Simulation summary

[HSE06] AlN in Fm-3m, (110) surface, 8.6 Å film: computed band gap = 2.2 eV [experiment: bulk AlN (hexagonal): band gap = 6.2 eV (300 K, direct)]
[rev-vdW-DF2] ZrHfS2Te2 in Pm, neutral missing S atom (V_S) (next to 2 Hf and 1 Zr), pure-element reservoirs, 24-atom supercell: defect formation energy = 4.1 eV
[PBE+D3(BJ)] BiSbTe3 in R3m, two-dimensional structure, 3 layers thick (remark: doubtful): ionization potential = 4.8 eV
[MACE-MPA-0 (machine-learned potential)] LaPt2GeSi in P4/nmm: volume = 19 Å³ per atom
[PBE] NiB in Cmcm, Cu substituting for Ni, 12.5% Cu: lattice constant a = 2.974 Å, lattice constant b = 7.393 Å, lattice constant c = 2.986 Å, mean distance from the doped site to its 7 nearest neighbours = 2.216 Å, change in volume per atom = 1.424 %
[PBE+D3(BJ)] GaS in R-3m: computed smallest direct gap = 1.514 eV [experiment: GaS (3-layer polytype, R-3m): band gap = 2.55 eV (film, room-temperature photoluminescence)]
[PBEsol] HfGeSi2O8 in C222: computed band gap = 3.5 eV
[rev-vdW-DF2] 4H-SiC in P63mc: computed widest gap near the Fermi level = 2.333 eV, computed gap between filled and empty levels = 2.333 eV [experiment: band gap = 3.2 eV (4H, indirect)]
[RPBE] (0 0 1) TiGe2O6 surface in C2, 5.8-Å-thick slab: ionization potential = 7.1 eV
[r²SCAN+rVV10] Fe-Co-Pt-Ni compound Fe3CoPt5Ni3 in P2/m (remark: doubtful: it includes the strain energy of another functional's geometry): energy of formation = -0.3 eV per atom
[PBE] Pb2Na2K2P3N in Fmm2 (remark: doubtful: the cell and its end members may not have kept one structure): energy of mixing from KNaPbN2 and KNaPbP2 in the P-4m2 structure = 15.49 meV/atom
[PBEsol] C40 TaSi2 in P6222: lattice constant a = 4.765 Å, lattice constant c = 6.555 Å [experiment: a = 4.773, c = 6.552 Å (CrSi2 type)]
[HSE03] HfSiC2 in P3m1, Al incorporated on the Si sublattice (Al_Si) (site 3 of 3), substituted fraction x = 1/9 (remark: doubtful): net spin moment of the cell = 0.000 μB, largest spin moment on one atom = 0.044 μB
[rev-vdW-DF2] 1T-PtSe2: density of states within about 0.2 eV of the Fermi level = 0.235 states/eV per atom
[r²SCAN+D3(BJ)] Ga4Se3S in Cm, two-dimensional structure, 1 monolayer: mean distance to the nearest neighbour = 2.407 Å, height between the outermost atoms = 4.798 Å, lattice constant a = 3.708 Å, lattice constant b = 6.418 Å
[LDA] CdCl2 (cadmium chloride) in R-3m, two-dimensional structure, 3 layers thick: computed band gap = 3.4 eV [experiment: bulk CdCl2 (R-3m): band gap = 6.4 eV (single crystal, near-normal-incidence reflectance)]